Computed values

Calculations on rock-salt InN [Fm-3m] with PBEsol yield a Voigt–Reuss–Hill shear modulus of 104.8 GPa, an aggregate Young's modulus Y (VRH) of 263.2 GPa, a c11 of 287.8 GPa, a c12 of 124.9 GPa and a c44 of 124.1 GPa.
Calculations on HfZrO4 [I-4m2] with PBE yield a Voigt–Reuss–Hill shear modulus of 44.94 GPa, an aggregate Young's modulus Y (VRH) of 124.4 GPa, a c11 of 331.3 GPa, a c12 of 101.8 GPa and a c13 of 136.3 GPa.
Calculations on zinc-blende Si0.5Ge0.5 with Tersoff (force field) yield a Voigt–Reuss–Hill shear modulus of 56.96 GPa, an aggregate Young's modulus Y (VRH) of 140.1 GPa, an energy relative to the P3m1 phase of -0.56 meV/atom, a Poisson's ratio (Voigt–Reuss–Hill average) of 0.230, a hardness (Vickers, empirical estimate) of 8.601 GPa and a polycrystalline longitudinal elastic wave velocity vl of 6.424 km/s.
Calculations on rock-salt CTi [Fm-3m, cubic] with SevenNet-0 (machine-learned potential) yield a Voigt–Reuss–Hill shear modulus of 160.2 GPa, an aggregate Young's modulus Y (VRH) of 401.6 GPa, a c11 of 553.8 GPa, a c12 of 130.4 GPa, a c44 of 132.8 GPa and a Poisson's ratio (Voigt–Reuss–Hill average) of 0.253. In the lab, CTi (Fm-3m) shows a shear modulus of 193.1 GPa, a Young's modulus of 430 GPa (whisker), a C11 of 500 GPa, a C12 of 113 GPa, a C44 of 177 GPa (single crystal) and a Poisson's ratio of 0.17 (sound velocity).